Compound & Symmetry & System & Functional & V/N [Å³ per atom] & experimental value \\
\hline
rhombohedral germanium monotelluride & - & (0001) plane strained biaxially by -1% & DFT (PBEsol) & 26 & unstrained GeTe (Fm-3m): volume 26.81 Å³/atom (diffraction) \\
hexagonal close-packed metallic lithium & - & - & MEAM (force field) & 21 & volume 21.34 Å³/atom (78 K, diffraction) \\
AlCoMnTa & No. 216 & - & MACE-MPA-0 (machine-learned potential) & 13 & - \\
ordered Ga$_{1.5}$Al$_{0.5}$O$_{3}$ & No. 8 & - & DFT (PBE) & 11 & - \\
In$_{3}$PAs$_{2}$ & No. 156 & - & DFT (LDA) & 27 & - \\
VGaPb$_{2}$O$_{6}$ & No. 123 & - & DFT (PBE) & 12 & - \\
Ni2Ge & P63/mmc & - & MACE-MPA-0 (machine-learned potential) & 12 & - \\
ordered Sn$_{0.5}$Si$_{0.5}$O$_{2}$ & No. 65 & - & r2SCAN+D3(BJ) & 10 & - \\